Calculated properties

PET-OMat-S (machine-learned potential) predicts that BaF6Zr in Cmme, #67 (biaxially strained by +1.5% in the (001) plane) has an energy difference ΔE with respect to the unstrained lattice of 2.316 meV/atom and a ⟨σ∥⟩ (tension positive) of 1.598 GPa. GGA-PBEsol gives AgAlSe2SiTe2 in C2, #5 a harmonic mean of the directional hole effective masses of 0.277 m_0, a modulus of rigidity (Hill average) of 19.18 GPa, an isotropic Young's modulus in the Voigt–Reuss–Hill (VRH) scheme of 48.80 GPa, a highest Γ-point phonon frequency of the simulation cell of 381.9 cm^-1, an AgAlSiTe4–AgAlSiSe4 mixing energy (I-4 endmembers as reference) of 12.74 meV/atom and a Poisson's ratio (Voigt–Reuss–Hill average) of 0.272. rVV10 predicts that OS5Ti3 in P31m, #157 has an effective mass of electrons of 1.11 m_0. vdW-DF-cx predicts that Cd5SnS5Te in P3m1 (remark: doubtful: it includes the strain energy of another functional's geometry) has a ΔHf of -0.50 eV/atom. HSE gives AlB2Mn2 MAB phase (-2% strain applied along the [100] axis) a net magnetization of 0.20 μB per atom. GGA-PBEsol predicts that CaS4W in I41/a, #88 has an elastic-constant Debye temperature TD of 208.7 K. TM gives In2Ni in Fm-3m, #225 a ΔHf of -0.14 eV/atom. HSE gives HgPbSTe in Cm, #8 (remark: doubtful) a calculated minimum direct band gap of 1.263 eV. When unstrained Ag2CaGe2 (I4/mmm) is measured, the volume is 20.49 Å³/atom (diffraction). HSE gives Ag2CaGe2 in I4/mmm, #139 (+2% strain applied along the [110] axis) a volume per atom of 20.8 Å^3/atom. DD-r2SCANH predicts that AlGaS4Sr in P4/nbm, #125 has a calculated electronic band gap of 4.55 eV. r2SCAN+SOC gives Ru2CuPtO8 in Immm (-1% biaxial strain in the (100) plane) a density of states within about 0.4 eV of the Fermi energy of 0.577 states/eV per atom, an energy difference ΔE with respect to the unstrained lattice of 2.251 meV/atom and a ⟨σ∥⟩ (tension positive) of -3.408 GPa. DFT-LDA gives CaClO2Sb in P21/m, #11 a harmonic mean of the directional hole effective masses of 1.095 m_0. r²SCAN predicts that MnPbPd2 in Fm-3m, #225 has a lowest q = 0 optical phonon frequency ν_opt (minus sign if imaginary) of 90.75 cm^-1. GGA-PBEsol predicts that Ta2Ti2CN3 in P3m1 has a ΔHf of -1.15 eV/atom. HSE predicts that AlIn3N4 in P-43m, #215 has a ΔHf of -0.27 eV/atom. In experiments on unstrained Ga2MnS4 (I-4), the band gap is 3.75 eV (single crystal, along c, spectroscopic ellipsometry). HSE gives defect chalcopyrite Ga2MnS4 (biaxially strained by -1.5% in the (001) plane) a calculated electronic band gap of 3.25 eV.